Calculated properties

At the r2SCAN+rVV10 level, rhombohedral MgLa2TiO6 in R-3 (remark: doubtful: it includes the strain energy of another functional's geometry) shows a ΔEf of -3.68 eV/atom.

At the DFT-PBE level, rhombohedral PtAuZn2Ge2 in R3m shows a cell volume per atom of 19.0 Å³ per atom.

Experimentally, PbS0.5Se0.5 (alloy, Fm-3m) has a band gap of 0.33 eV (300 K). According to HSE06@PBE, orthorhombic ordered PbS0.5Se0.5 in Amm2 has a computed band gap Eg of 1.21 eV.

At the PET-OMAD-S (machine-learned potential) level, orthorhombic ordered Sn0.5Ge0.5 in Imm2 (+1.2% uniaxial strain along [010]) shows an elastic strain energy of 0.842 meV atom⁻¹ and a longitudinal stress in uniaxial tension (+) or compression (−) of 0.770 GPa.

At the DFT-PBE level, monoclinic MnHgSe2 in Cm (+1% uniaxial strain along [001]) shows a magnetization M of 0.00 μB per atom.

At the PET-OMat-S (machine-learned potential) level, ZrVSe4 in P4/mmm shows a K0 of 82 GPa.

At the MACE-MPA-0 (machine-learned potential) level, GeZr2SiO8 in Cmmm (Cmm2 order with 80% unlike pairs) shows a total energy with respect to the Cmm2 configuration with 60% unlike-atom pairs of -2.285 meV atom⁻¹.

At the DFT-PBE level, Li3AgO3 in P42/mnm shows a K0 of 74 GPa.

At the MS2 level, tetragonal RuO2 in P42/mnm shows a N(E) within ~0.2 eV of EF of 0.415 states/eV per atom.

According to DFT-PBEsol, trigonal SrSnCO in P3m1 has a ΔEf of -0.78 eV/atom.

According to DFT-r2SCAN, a sheet of GeS2 (+3% uniaxial strain in its plane, at right angles to a shortest lattice vector) has an elastic strain energy of 9.259 meV atom⁻¹ and a uniaxial stress as force per unit width (positive for tension) of 2.391 N/m.

According to DFT-PBE, TaNb2C3 in Amm2 has a ΔEf of -0.21 eV/atom.

According to PBE+D3(BJ), trigonal Sn3S5Se in P3m1 (-2.25% biaxial strain in the (0001) plane, other dimensions held) has a CBM effective mass of 0.34 m₀.

At the DFT-PBEsol level, monoclinic CoAl in Cm (+1% biaxial strain in the (010) plane) shows a first-shell Co bond distance (max.) of 2.896 Å and a strain along the (010) plane normal of -0.776 %.

At the DFT-PBEsol level, tetragonal Li2Cd5 in P4/mbm (on the lattice of Li2Sn5) (remark: doubtful) shows a N(E) within ~0.4 eV of EF of 0.345 states/eV per atom.

At the DFT-PBE level, tetragonal ordered AlSb0.5As0.5 in P-4m2 shows a mass density of 3.885 g/cm^3, a mean nearest-neighbour (NN) spacing of 2.560 Å, a unit-cell parameter a of 4.230 Å, a length of lattice vector c of 5.986 Å and an average distance from the Al site to its 4 nearest neighbors of 2.593 Å.